Calculated properties

Measurements on Sr3Ti2O7 (I4/mmm) find a band gap of 3.2 eV (layered perovskite). PBEsol+U gives Ruddlesden–Popper Sr3Ti2O7 a computed band gap of 2.36 eV. r2SCAN gives Zr3SiO8 in No. 10 (on the lattice of Sn3SiO8) an average electron effective mass of 0.73 mₑ. PBE gives Al3BAs4 in No. 215 (remark: doubtful) an average ε∞ of 10.97. r2SCAN predicts that MoCoSi in No. 216 has an atomic volume of 14.0 Å^3/atom. PBE gives TiTaCo6 in No. 123 (-3% uniaxial strain along [100]) a near-Fermi-level density of states (DOS, window half-width ≈ 0.2 eV) of 1.094 states/eV per atom. In the lab, HfTiO4 (orthorhombic alpha-PbO2 type, disordered, Pbcn) shows a formation enthalpy of -2034 kJ/mol (powder, 298 K, oxide-melt solution calorimetry with tabulated oxide enthalpies). MACE-MPA-0 (machine-learned potential) predicts that HfTiO4 in Pc has a ΔHf of -3.44 eV per atom. GFN1-xTB (tight binding) predicts that ordered Sn0.5Si2Ge1.5C in No. 8 has a near-Fermi-level density of states (DOS, window half-width ≈ 0.2 eV) of 0.050 states/eV per atom. PBE gives ordered Ge1.5Si1.5N4 in No. 9 (+2% biaxial strain in the (100) plane) a computed min. direct gap of 2.953 eV.